Computed values

compound; method; calculated direct gap Eg,dir [eV]; lab value
2H-CuGaO2; HISS; 4.470; CuGaO2 (Pna21): band gap = 1.47 eV (powder, diffuse reflectance absorption edge)